Calculated properties

formula; symmetry; case; method; cell volume per atom [A^3/atom]; lab value
InAuPdSn; P3m1; -; DFT (LDA); 20.2; -
CoAgAl2; #225; -; DFT (r2SCAN); 13.6; -
Nb2Si2C3; #139; -; DFT (PBE); 11.6; -
RbN3 (rubidium azide); #123; biaxially strained by +1.5% in the (100) plane; DFT (r2SCAN); 19.9; -
hcp titanium; -; biaxially strained by -3.6% in the (0001) plane; PET-OMAD-S (machine-learned potential); 16.0; unstrained Ti (P63/mmc): volume = 17.66 Å³/atom (diffraction)
NaCl-type cadmium telluride; -; -; DFT (PBE); 28.7; CdTe (F-43m): volume = 34.01 Å³/atom (diffraction)
delta-TiCu; #123; -; DFT (r2SCAN); 14.0; volume = 14.08 Å³/atom (diffraction)
Sc2GaN3; #139; -; DFT (r2SCAN); 10.9; -
CdS (cadmium(II) sulfide); #194; -; DFT (PBE); 21.0; CdS (F-43m): volume = 24.81 Å³/atom (diffraction)
bcc vanadium; -; -; DFT (r2SCAN); 13.5; volume = 13.82 Å³/atom (diffraction)
BaSi; Cmcm; -; DFT (r2SCAN); 31.6; volume = 30.97 Å³/atom (diffraction)
vacancy-ordered double perovskite Cs2TeBr6; Fm-3m; -; DFT (r2SCAN); 37.6; volume = 35.85 Å³/atom (diffraction)
ε-ZrH2; I4/mmm; at 5 GPa; PET-OMAD-S (machine-learned potential); 8.6; ZrH2 (I4/mmm) at ambient pressure: volume = 9.09 Å³/atom (diffraction)
GaAl2P2As; #119; -; GFN1-xTB (tight binding); 21.8; -
zinc-blende aluminium phosphide; #216; uniaxial [001] strain of +0.8%; r2SCAN+D4; 20.4; -
fcc calcium; #225; P = 2 GPa; optB88-vdW; 36.6; Ca (Fm-3m) at ambient pressure: volume = 43.34 Å³/atom (diffraction)